DFT results

Al₆BSb₇ in No. 160 was studied in optB86b-vdW, where its calculated band gap Eg equals 0.00 eV.

Within r2SCAN+D4, bixbyite In₂O₃ (+1.2% biaxial strain parallel to (001)) is found to have a calculated band gap Eg of 1.56 eV. When unstrained In2O3 (cubic, Ia-3) is measured, the band gap is 2.8 eV.

Within evGW@r2SCAN, Mg₂TaN₃ in No. 36 is found to have a calculated band gap Eg of 4.87 eV.

Ti₂PtNiGe₂ in No. 160 (uniaxially strained by +1% along [0001]) was studied in LDA (VWN), where its calculated band gap Eg equals 0.77 eV.

SrSnO₃ in No. 63 was studied in HSE06, where its calculated band gap Eg equals 4.19 eV. Experiment gives SrSnO3 (Pnma) a band gap of 4.1 eV.

Within LDA, 1T-SnSe2 in P-3m1 (-1.5% biaxial strain in the (0001) plane) is found to have a calculated band gap Eg of 0.42 eV. When SnSe2 (P-3m1) is measured, the band gap is 1.0 eV (n-type).

Li₂ScTlS₂Se₂ in No. 1 was studied in r2SCANh, where its calculated band gap Eg equals 2.49 eV.

GaAl₂PAs₂ in No. 119 (uniaxially strained by +2% along [001]) was studied in PBEsol, where its calculated band gap Eg equals 1.20 eV.

Pt₂MgGa in No. 123 (same cell size and shape as Pt₂AgGa) was studied in AM05, where its calculated band gap Eg equals 0.00 eV.

Within r2SCAN, BaSrSc₂Te₆ in No. 8 is found to have a calculated band gap Eg of 1.37 eV.

Rb3SbSe4 in I-43m was studied in evGW0@PBEsol, where its calculated band gap Eg equals 3.41 eV.

Ba₂Ag₅YSe₅S in No. 8 was studied in r2SCAN+rVV10, where its calculated band gap Eg equals 1.35 eV.

GaOCl in Pmmn was studied in evGW@r2SCAN, where its calculated band gap Eg equals 6.88 eV.

Sr₂H₂BrI in No. 99 was studied in r2SCAN, where its calculated band gap Eg equals 4.02 eV.

BeZnS2 in R3m (+1.6% biaxial strain in the (0001) plane, other dimensions held) was studied in HSE06, where its calculated band gap Eg equals 4.05 eV.

CdCl₂ in No. 166 was studied in rev-vdW-DF2, where its calculated band gap Eg equals 3.42 eV. As measured, CdCl2 (phase not stated) has a band gap of 6.7 eV (35 K, approximate, onset of interband transition above exciton peak, reflectance).